When PtNi3Si4 (Pm) (+1.2% biaxial strain in the (010) plane) is calculated with MACE-MPA-0 (machine-learned potential), the volume is 13.0 Å³/atom.
When HfSiO4 (Cmmm) (strained +4.5% in shear between [010] and [100]) is calculated with DFT-PBEsol (remark: without LO-TO splitting), the highest zone-center phonon is 850 cm-1. Experimentally, unstrained HfSiO4 (I41/amd) has a highest zone-centre phonon of 1018 cm⁻¹ (Raman spectroscopy).
When CuInS2 (R3m) is calculated with DFT-PBEsol, the density is 5.232 g/cm³, the mean distance to the nearest neighbour is 2.348 Å, the lattice constant a is 3.822 Å, the lattice constant c is 18.25 Å and the shortest distance from Cu to another atom is 2.255 Å. Experimentally, CuInS2 (chalcopyrite, I-42d) has a density of 4.75 g/cm³.
When NbVZn4 (P63/mmc) is calculated with DFT-PBE, the lattice constant a is 5.005 Å and the lattice constant c is 16.22 Å.
When Cu2InSn (P4/mmm) is calculated with PET-OMat-S (machine-learned potential) (remark: doubtful: it relaxed to a cell whose proportions differ from the given one's by over 8%; without LO-TO splitting), the highest zone-center phonon is 149 cm-1.
We ran PET-OMAD-S (machine-learned potential) on In2PSb (P3m1) and found that its volume is 29.8 Å³/atom.
When Hf2ZrCN2 (C2) (Imm2-type ordering) is calculated with r2SCAN+rVV10, the density of states within about 0.4 eV of the Fermi level is 0.238 states/eV per atom.
We ran PBE+SOC on WC-type NbN (P-6m2) (+2% uniaxial strain along [1-100]) and found that its calculated band gap is 0.00 eV. In experiments on unstrained NbN (δ, cubic, Fm-3m), the band gap is 0 eV (a metal, no gap).
When Cs2Pb2ClBr5 (Fmm2) ((010) in-plane biaxial strain of -2.4%) is calculated with PBE0@PBE, the calculated smallest direct gap is 2.871 eV.
We ran DFT-HSE06 on an ultrathin sheet of Sc2SeTe2 and found that its ionization potential is 5.76 eV.
We ran DFT-PBEsol on Ta2O5 (I4/mmm) (remark: doubtful) and found that its hole mass (harmonic mean over directions) is 1.488 m_e.
When PbSb2O6 (R-3m) is calculated with MS2, the calculated smallest direct gap is 2.524 eV.
When NbWHf2Ge8 (Pmmm) is calculated with PET-OMAD-S (machine-learned potential), the lowest optical phonon at the zone centre (negative if imaginary) is 92.88 cm⁻¹.
When Pb8S3Se5 (Pm) is calculated with optB88-vdW (remark: doubtful), the hole mass (harmonic mean over directions) is 0.131 m_e.
When WMoN2 (P3m1) is calculated with vdW-DF-cx, the density of states within about 0.4 eV of the Fermi level is 0.462 states/eV per atom.
When Ni2PdSn (Fm-3m) is calculated with DFT (LDA), the volume is 13.2 Å³/atom.
We ran SevenNet-l3i5 (machine-learned potential) on RuPt2Ni3Si6 (P4mm) (remark: doubtful: it relaxed to a cell whose proportions differ from the given one's by over 8%) and found that its formation energy is -0.46 eV/atom.
When BiTiO3 (P4mm) is calculated with rev-vdW-DF2, the density is 7.834 g/cm³, the mean distance to the nearest neighbour is 2.013 Å, the lattice constant a is 3.950 Å, the lattice constant c is 4.141 Å and the mean distance from the Ti site to its 6 nearest neighbours is 2.039 Å.
We ran DFT (LDA) on CoCu (P63/mmc) and found that its density of states within about 0.2 eV of the Fermi level is 1.166 states/eV per atom, its mean Fermi velocity is 2.893 10⁵ m/s, its spin polarisation near the Fermi level is -67.01 % and its largest spin moment on one atom is 1.533 μB.
We ran DFT-PBE on hexagonal-diamond Ge (P63/mmc) (+2.4% biaxial strain in the (10-10) plane) and found that its calculated band gap is 0.00 eV.
When pyrochlore AgTaO3 (Fd-3m) ((110)-plane biaxial strain: +2.4%, cell clamped out of plane) is calculated with DFT-PBE, the calculated smallest direct gap is 1.486 eV.
When BaSrF4 (Fd-3m) is calculated with DFT-PBE (remark: doubtful), the hole mass (harmonic mean over directions) is 4.271 m_e.
When TiNiSi4 (F222) (under 20 GPa) is calculated with TPSS, the density of states within about 0.2 eV of the Fermi level is 0.527 states/eV per atom.
We ran DFT-PBEsol on hexagonal CdTe and found that its elastic Debye temperature is 152.5 K. Experiment gives CdTe (zincblende, F-43m) a Debye temperature of 160 K (calorimetric, low-temperature limit).